DFT results

Within MACE-MPA-0 (machine-learned potential), CsMn2B2 [I4/mmm] is found to have an arithmetic mean of the Voigt and Reuss shear moduli of 26.01 GPa, a Hill Young's modulus EH of 63.97 GPa, a C11 of 118.3 GPa, a C12 of 0.17 GPa, a C13 of 9.49 GPa and a C33 of 82.89 GPa. orthorhombic BiZnCu₆ [Pmm2] ((010) biaxial strain, ε = +2%) was studied in LDA, where its density of electronic states g(E) within roughly 0.2 eV on either side of the Fermi level equals 0.278 states/eV per atom. tetragonal Mg₄CBr₄ [I4/mmm] (external pressure of 6 GPa) was studied in PBE (remark: doubtful), where its hole effective mass (harmonic mean over directions) equals 0.450 m_0. Within PBEsol, V2SeTe [C2/m] is found to have a volume per atom of 18 Å³ per atom. Within WC, B2 RhAl [Pm-3m] is found to have a density of electronic states g(E) within roughly 0.2 eV on either side of the Fermi level of 0.262 states/eV per atom and an average Fermi velocity of 5.212 10⁵ m/s. mu-Nb6Fe7 [R-3m] (-1% biaxial strain in the (0001) plane) was studied in PBE, where its density of electronic states g(E) within roughly 0.4 eV on either side of the Fermi level equals 1.171 states/eV per atom, its spin polarization near the Fermi level equals -5.63 %, its largest on-site spin moment equals 1.393 μB, its E(ε) − E(0) equals 3.412 meV per atom and its avg. in-plane stress (+ = tension) equals -3.587 GPa. α-ThSi2-type lanthanum disilicide ([110], [001] shear strain component = +4.5%) was studied in r2SCAN, where its mean nearest-neighbour distance equals 2.592 angstrom, its d_min(Si–first shell) equals 2.334 angstrom and its maximum first-shell bond length around silicon equals 2.468 angstrom. tetragonal TiHf₃O₈ [P4̄2m] (lattice fixed to that of Hf₃ZrO₈) was studied in GW (G0W0 from PBE), where its calculated band gap Eg equals 5.3 eV. When unstrained SiC (phase not stated) is measured, the hole mass is 1 m_e (mean value). Within SCAN, 2H-carborundum [P6₃mc] ([11̄00], [0001] shear strain component = +2.25%) is found to have a hole effective mass (harmonic mean over directions) of 0.656 m_0, an E(ε) − E(0) of 2.749 meV per atom and a shear stress σs of 3.716 GPa. Within PBE, tetragonal lead zirconate titanate 50/50 [P4mm] is found to have a formation energy from the elements of -2.4 eV/atom. Within PBE, trigonal Cr₄Mo₄CN₇ [P3m1] (remark: doubtful) is found to have a calculated band gap Eg of 0.0 eV. Within PET-OMAD-S (machine-learned potential), orthorhombic NbZrSi₂ [Pmc2₁] is found to have a wavenumber of the lowest-lying optical phonon at the Brillouin zone centre (negative if imaginary) of 142.8 cm-1. VSbO3 [P4mm] was studied in rev-vdW-DF2 (remark: not the ground state), where its magnetic moment per atom equals 0.0 μB per atom. In the lab, unstrained CsSnCl1.5Br1.5 (alloy, Pm-3m) shows a band gap of 2.26 eV (diffuse reflectance). Within LDA, tetragonal Sn₂Cs₂Cl₃Br₃ [P4mm] ((110) biaxial strain, ε = +0.8%) is found to have a calculated Eg^dir of 0.823 eV. Within LDA, Janus PtSSe [P3m1] (biaxially strained by +2.4% in the (0001) plane, cell otherwise fixed) is found to have a calculated band gap Eg of 0.0 eV. Mo2Ti2Si3Ge [Pm] was studied in PBEsol, where its ⟨dNN⟩ (Mo site, 12-fold coordination) equals 2.757 angstrom. tetragonal ScAg₂YH₈ [I4̄] was studied in PBEsol, where its ρ_calc equals 5.026 g/cm³, its mean nearest-neighbour distance equals 1.885 angstrom, its lattice parameter a equals 4.770 angstrom, its lattice parameter c equals 10.39 angstrom and its ⟨dNN⟩ (Sc site, 4-fold coordination) equals 2.010 angstrom. tetragonal GaIn₃Pt₂ [P4̄m2] (uniaxial strain ε = -1% along [100]) was studied in PBE, where its calculated band gap Eg equals 0.0 eV. rhombohedral PdCoSi₂Ge₂ [R3̄m] was studied in PET-OMat-S (machine-learned potential), where its arithmetic mean of the Voigt and Reuss shear moduli equals 39.69 GPa, its Hill Young's modulus EH equals 107.0 GPa, its C11 equals 174.4 GPa, its C12 equals 106.3 GPa, its C13 equals 86.20 GPa and its C33 equals 160.3 GPa. monoclinic InTaAs [C2] was studied in PBEsol, where its density of electronic states g(E) within roughly 0.2 eV on either side of the Fermi level equals 0.465 states/eV per atom. Within SevenNet-l3i5 (machine-learned potential), rhombohedral GaNi₃Mg₂ [R3̄m] is found to have a formation energy from the elements of -0.4 eV/atom. Ca3SiS [Imma] was studied in HSE06, where its calculated band gap Eg equals 1.1 eV. Within PBE+U, monoclinic Ni₂SrBa₃O₆ [Cc] is found to have a volume per atom of 17 Å³ per atom. Within PBE, tetragonal Cu₂CaSrO₄ [I4/mmm] ((001) biaxial strain, ε = +1%) (remark: doubtful) is found to have an ε⊥ (normal to the (001) plane) of -0.406 %.